When HgTeS3 in P-1 is calculated with r²SCAN, the mean atomic volume is 26.3 Å³ per atom. When AlO4V2 in I4_1md is calculated with HSE06, the mean atomic volume is 10.0 Å³ per atom. As measured, AlO4V2 (Fd-3m) has a volume of 9.82 Å³/atom (diffraction). We ran r²SCAN on CuRu in P-3m1 and found that its mean atomic volume is 12.7 Å³ per atom. When Hf2N4Ti in Cmc2_1 is calculated with r2SCAN+rVV10, the mean atomic volume is 11.0 Å³ per atom.